First-principles data

## LiAg2 [P-3m1, no. 164], neutral Li-on-Ag antisite defect, 27-atom cell
DFT (PBE) results
remark: doubtful
density of states within about 0.4 eV of the Fermi energy: 0.308 states/eV per atom

## ZnTe (zinc telluride) [P6_3mc, no. 186], (10-10) surface, 3.7 Å film
HSE06@PBE results
theoretical minimum direct band gap: 2.867 eV
lab value: bulk ZnTe (F-43m): band gap 2.39 eV (2 K)

## Bi4Se4IBr3 [Pm, no. 6]
DFT (PBEsol) results
effective mass of electrons: 0.28 m0

## CaZnF4(010) surface [Cmmm, no. 65], 7.1 Å film
vdW-DF-cx results
conduction band minimum below the vacuum level: 2.99 eV

## ordered In1.5Al0.5O3 [R3, no. 146]
DFT (PBE) results
effective mass of electrons: 0.18 m0

## Li2CS3 [C2/c, no. 15]
HSE06@PBE results
theoretical bandgap energy: 2.56 eV

## Ca2OsH6 [Fm-3m], (111) surface, 4.1 Å film
DFT (PBEsol) results
conduction band minimum below the vacuum level: 1.10 eV

## K4HgP2 [R-3m, no. 166]
PET-MAD-S 1.6 (machine-learned potential) results
mean atomic volume: 35.5 Å³/atom
lab value: volume 35.78 Å³/atom (diffraction)

## Fe2Co5, (100) surface slab, about 8 Å thick ({310} on the underlying cubic axes), with Ru for the outermost Fe
RPBE results
net spin moment: 1.84 Bohr magnetons per atom

## In3PAsSb [Imm2], (100) surface, 11.1 Å film
DFT (PBEsol) results
conduction band minimum below the vacuum level: 4.15 eV

## K4ZnAs2 [R-3m, no. 166], neutral Li interstitial defect, 28-atom cell
HSEsol results
remark: doubtful
total spin moment per cell: 1 Bohr magnetons

## Au (gold) [Fm-3m, no. 225], (111) surface, 4.7 Å film
DFT (PBEsol) results
mean nearest-neighbor separation: 2.902 Å
slab thickness between the outermost nuclei: 2.427 Å
shortest interatomic distance: 2.902 Å

## B2 LiHg(110) surface, 6.9 Å film
DFT (r2SCAN) results
remark: doubtful
WF: 3.70 eV

## delta-titanium mononitride, C-for-N substitution, 1 in 16
DFT (PBEsol) results
a-axis lattice constant: 4.210 Å
average distance from the dopant site to its 6 nearest neighbors: 2.090 Å
change in average atomic volume: 0.412 %

## CuInSSe [R3m, no. 160]
DFT (PBE) results
E_f: -0.41 eV per atom

## PtCoGeSi(110) surface [P4mm, no. 99], 7.0 Å film
DFT (PBEsol) results
density of states within about 0.2 eV of the Fermi energy: 0.662 states/eV per atom

## SnSi5C6 [P3m1], neutral Si vacancy (site 3 of 5), 36-atom cell, from the pure elements
DFT (PBEsol) results
remark: doubtful: it includes the strain energy of another functional's geometry
ΔEf: 7.64 eV

## LaNiZn(10-10) surface [P-62m, no. 189], 18.5 Å film
DFT (PBEsol) results
mean nearest-neighbor separation: 2.677 Å
slab thickness between the outermost nuclei: 17.18 Å
shortest interatomic distance: 2.498 Å

## In2Ga4ScAlO12 [P1, no. 1]
MACE-MPA-0 (machine-learned potential) results
remark: doubtful: it relaxed to a cell whose proportions differ from the given one's by over 8%
isotropic shear modulus μ (Hill approximation): 47.10 GPa
modulus of elasticity (Hill average): 126.1 GPa
ω_max(Γ) of the simulation cell: 715.0 cm⁻¹
energy relative to the composition-weighted average of InGa2AlO6 and InGa2ScO6 in their Cm forms: 6.253 meV/atom

## FeB4 [Pnnm], (010) surface, 7.9 Å film
DFT (LDA) results
remark: doubtful: it includes the strain energy of another functional's geometry
surface energy: 4.18 J/m^2

## VFe, (110) surface slab, about 10 Å thick, with Ti for the outermost V
DFT (PBEsol) results
net spin moment: 0.07 Bohr magnetons per atom

## ZrTa4C5 [C2/m, no. 12], neutral Ta vacancy (site 2 of 2), 30-atom cell, from the pure elements
DFT (LDA) results
remark: doubtful: it includes the strain energy of another functional's geometry
ΔEf: 6.50 eV

## CdCl2 (cadmium(II) chloride) [R-3m, no. 166], two-dimensional structure, 1 layer
PBE+D3(BJ) results
cleavage energy: 0.19 J/m^2

## RePtS2Te2 [Imm2, no. 44]
DFT (PBEsol) results
E_f: -0.26 eV per atom

## InS (indium(II) sulfide), neutral In vacancy in a sheet, 36-atom cell
hybrid DFT (HSE06) results
theoretical max. energy gap near EF: 2.052 eV
theoretical occupied-unoccupied gap: 0.188 eV
maximum local spin moment: 0.052 Bohr magnetons

## ZrNb2(010) surface [Fmmm, no. 69], 4.9 Å film
DFT (PBEsol) results
remark: doubtful
density of states at the Fermi level: 1.787 states/eV per atom

## TaSiCSn [Pmm2, no. 25], Al-for-Ta substitution, 12.5% Al
optB86b-vdW results
density of states within about 0.4 eV of the Fermi energy: 0.452 states/eV per atom

## rock-salt barium monoselenide [Fm-3m, no. 225], neutral native Se interstitial, 32-atom cell
DFT (PBEsol) results
displacement d_max of the most displaced host atom: 2.238 Å

## HfPt2Se6 [P-3m1, no. 164], neutral Pt vacancy, 36-atom cell, from the pure elements
DFT (PBE) results
remark: doubtful: it includes the strain energy of another functional's geometry
ΔEf: 2.94 eV

## ordered W0.5Mo0.5N [P3m1, no. 156], Sb-for-W substitution (site 2 of 2), 1 in 8
AM05 results
remark: doubtful: it includes the strain energy of another functional's geometry
energy of substitution: 5.17 eV

## InGaAl4P4As2 [C2]
DFT (PBEsol) results
mean clamped-ion dielectric constant: 9.656
directionally averaged long-wavelength refractive index: 3.107

## Co4Ni3Cu5 [Pmm2, no. 25]
EAM (force field) results
bulk modulus K: 144 GPa